First-principles data

Task: estimate the BLYP result for InRuZr6Si (P-6, No. 174).
Answer: volume 21.9 Å3/atom

Task: estimate the DFT-LDA result for a (10-10)-oriented RhB surface (P6_3/mmc, No. 194) (5.8 Å slab).
Answer: average DOS within approximately ±0.2 eV of the Fermi level 0.236 states/eV per atom

Q: What does r2SCAN+SOC give for Y6Pd3In22Sn2 (P2) (middle pair)?
A: The average DOS within approximately ±0.4 eV of the Fermi level is 0.371 states/eV per atom.

Q: What does HSEsol give for a neutral O interstitial in Zr4TaNb3N8 (Amm2) (32-atom cell)?
A: The average DOS within approximately ±0.4 eV of the Fermi level is 0.271 states/eV per atom.

Task: estimate the r2SCAN meta-GGA result for neutral antisite Ge on the Sn sublattice (Ge_Sn) in Sn2GeSi (I-42d, No. 122) (pure-element reservoirs, 32-atom supercell).
Answer: ΔEf 0.07 eV

Task: estimate the r2SCAN meta-GGA result for a substitutional Cs impurity at the K site (Cs_K) in NbHfK2O6 (Fm-3m, No. 225) (sublattice concentration 1/8).
Answer: energy of substitution 1.21 eV

Q: What does AM05 give for a substitutional Hf impurity at the Ti site (Hf_Ti) in Co3TaTi2 (P4/mmm, No. 123) (sublattice concentration 1/8)?
A: The average DOS within approximately ±0.4 eV of the Fermi level is 1.070 states/eV per atom.

Q: What does HSE06 hybrid DFT give for neutral Li at an interstitial site (Li_i) in pyrite-type CdO2 (cell size N_atoms = 24)?
A: The calculated maximum bandgap in the neighbourhood of the Fermi energy is 2.209 eV, the calculated HOMO-LUMO energy gap ΔEHL is 2.209 eV, the total spin moment ms of the cell is 1 Bohr magnetons and the largest atomic spin magnetic moment is 0.461 Bohr magnetons.

Q: What does GGA-PBEsol give for AlScN2 (P-4m2, No. 115)?
A: The Voigt–Reuss–Hill shear modulus is 58.24 GPa, the E_Hill is 156.7 GPa, the ΔH_mix relative to AlN (F-43m) and ScN (F-43m) is 101.2 meV atom⁻¹, the Poisson's ratio (Voigt–Reuss–Hill average) is 0.345, the aggregate compressional wave velocity VP is 8.544 km s⁻¹ and the isotropic aggregate VS is 4.152 km s⁻¹.

Task: estimate the GGA-PBEsol result for WNbC2 (Imm2, No. 44).
Answer: volume 10.8 Å3/atom

Q: What does r2SCAN meta-GGA give for a substitutional vanadium impurity at the Ge site in Hf2Ge (I4/mcm, No. 140) (sublattice concentration 1/8)?
A: The a is 6.583 Å, the lattice parameter c is 5.337 Å, the average nearest-neighbor distance at the 10-coordinate dopant site is 2.775 Å and the change in cell volume per atom is 0.430 %.

Q: What does SCAN give for a substitutional Bi impurity at the Sb site (Bi_Sb) in GaHf5Sb3 (P6_3/mcm, No. 193) (sublattice concentration 1/12)?
A: The average DOS within approximately ±0.4 eV of the Fermi level is 0.389 states/eV per atom.

Task: estimate the GGA-PBEsol result for Cu5Ag (Amm2, No. 38).
Answer: volume 12.3 Å3/atom

Task: estimate the r2SCAN meta-GGA result for a (001)-oriented ScLuY2O6 surface (P2_1/c, No. 14) (8.6 Å slab).
Answer: surface formation energy 1.41 J/m2

Experimentally, undoped Bi2Se2Te (alloy, R-3m) has a band gap of 0.25 eV (ARPES at 10-80 K).
Q: What does HSEsol give for a substitutional P impurity at the Se site (P_Se) in skippenite (Bi2Se2Te) (sublattice concentration 1/14) (remark: doubtful: the k-mesh, or the interpolation on it, may be too coarse)?
A: The calculated maximum bandgap in the neighbourhood of the Fermi energy is 0.781 eV and the total spin moment ms of the cell is 1 Bohr magnetons.

Q: What does SevenNet-0 (machine-learned potential) give for PtCoLa2Ge4 (Amm2, No. 38)?
A: The Voigt–Reuss–Hill shear modulus is 21.85 GPa, the E_Hill is 60.83 GPa, the Poisson's ratio (Voigt–Reuss–Hill average) is 0.392, the aggregate compressional wave velocity VP is 3.840 km s⁻¹, the isotropic aggregate VS is 1.620 km s⁻¹ and the θD^el is 199.3 K.

Task: estimate the r2SCAN meta-GGA result for Sb substituting for Nb in Heusler NbCo2Al (Fm-3m) (1 in 8).
Answer: energy of substitution 1.79 eV

Q: What does rVV10 give for a sheet of AgNCO (P21/m) (2 layers)?
A: The directionally averaged hole effective mass (harmonic mean) is 1.286 m₀.

Task: estimate the r2SCAN meta-GGA result for a (11-20)-oriented V3ZrC4 surface (R-3m, No. 166) (7.5 Å slab).
Answer: mean NN distance 2.026 Å, separation of the film's two opposite outermost atomic planes 6.363 Å and smallest interatomic separation 1.912 Å

Task: estimate the vdW-DF-cx result for In3S4 (Fd-3m, No. 227).
Answer: average DOS within approximately ±0.4 eV of the Fermi level 0.335 states/eV per atom

Task: estimate the DD-RSH-CAM result for Ga2ZnS2Te2 (P1, No. 1).
Answer: calculated VBM–CBM gap 2.42 eV

Q: What does r2SCAN meta-GGA give for a neutral C vacancy (V_C) in Zr4HfC4 (I4/m, No. 87) (cell size N_atoms = 36)?
A: The average DOS within approximately ±0.4 eV of the Fermi level is 0.314 states/eV per atom.

Q: What does optB88-vdW give for a neutral Cl vacancy (next to 3 Mn) in MgMn2Cl6 (C2/m) (36-atom cell, from the pure elements) (remark: not the ground state; doubtful: it includes the strain energy of another functional's geometry)?
A: The ΔEf is 3.90 eV.

Task: estimate the WC result for a (110)-oriented Y2TeSe surface (P4mm, No. 99) (11.6 Å slab).
Answer: average DOS within approximately ±0.2 eV of the Fermi level 0.599 states/eV per atom